Ti2NbRu6Al3 in P-3m1, (10-10) surface, 7.4 Å film by DFT-HSE06 -> calculated Eg 0.00 eV
lead hexafluorozirconate (PbZrF6), thin (110)-oriented layer, thickness: approx. 9 Å by HSE03 -> calculated Eg 6.56 eV
elemental manganese (Mn) in P63/mmc, (0001)-oriented surface, film thickness 9.9 Å by PBEsol+DMFT -> calculated Eg 0.00 eV [lab value: bulk Mn (P4132): band gap 0 eV (a metal, no gap)]
aluminium antimonide (AlSb) in P42/mnm, (110)-oriented surface, film thickness 13.3 Å by DFT-HSE06 -> calculated Eg 1.23 eV [lab value: bulk AlSb (F-43m): band gap 1.62 eV (300 K)]